Calculated properties

P substituting for Te (site 3 of 3) in a sheet of Sb4STe5 (1 in 10) was studied in PBEsol, where its unit-cell edge length a equals 4.114 Å, its unit-cell edge length b equals 7.147 Å, its thickness d from the bottommost to the topmost atom equals 7.290 Å, its average of the 6 shortest interatomic distances from the doping site equals 2.865 Å and its relative change in area per atom equals -2.170 %.
Pb at the In position in In2MnTeO8 [Cmmm] (1-in-4 replacement) was studied in r2SCAN, where its unit-cell edge length a equals 6.630 Å, its unit-cell edge length b equals 6.901 Å, its cell parameter along the c axis equals 6.231 Å, its average of the 6 shortest interatomic distances from the doping site equals 2.154 Å and its atomic volume change ΔΩ/Ω_0 equals 1.489 %.
ullmannite-type IrSbS was studied in HSE06, where its unit-cell edge length a equals 6.035 Å, its mass density equals 10.46 g cm⁻³, its average nearest-neighbor distance equals 2.463 Å and its mean nearest-neighbour (NN) distance of antimony for a coordination number of 4 equals 2.558 Å. In the lab, it shows a = 6.027 Å (X-ray diffraction) and a density of 10.5 g/cm³ (tolovkite).
ordered PbSe0.5Te0.5 [C2/m] was studied in r2SCAN, where its unit-cell edge length a equals 7.771 Å, its unit-cell edge length b equals 13.53 Å and its cell parameter along the c axis equals 7.783 Å.
Sb at the S position (site 1 of 2) in SnS [P4/m] (1-in-16 replacement) was studied in rVV10, where its unit-cell edge length a equals 10.85 Å, its cell parameter along the c axis equals 3.950 Å, its average of the 3 shortest interatomic distances from the doping site equals 3.012 Å and its atomic volume change ΔΩ/Ω_0 equals 0.657 %.
Within r2SCAN, Mg at the Au position in AcAuAsH [P3m1] (1-in-8 replacement) is found to have a unit-cell edge length a of 4.484 Å, a cell parameter along the c axis of 4.600 Å, a mean distance between the dopant and the closest atom of 1.945 Å and an atomic volume change ΔΩ/Ω_0 of -0.623 %.
Within r2SCAN, Sc2RhGa8 [Cmmm] is found to have a unit-cell edge length a of 5.874 Å, a unit-cell edge length b of 5.875 Å and a cell parameter along the c axis of 10.74 Å.
Within HSE06, N at the O position (4-fold site) in NaBiZr2O6 [R3] (1-in-18 replacement) is found to have a unit-cell edge length a of 5.744 Å, a cell parameter along the c axis of 14.44 Å, an average of the 4 shortest interatomic distances from the doping site of 2.350 Å and an atomic volume change ΔΩ/Ω_0 of 0.977 %.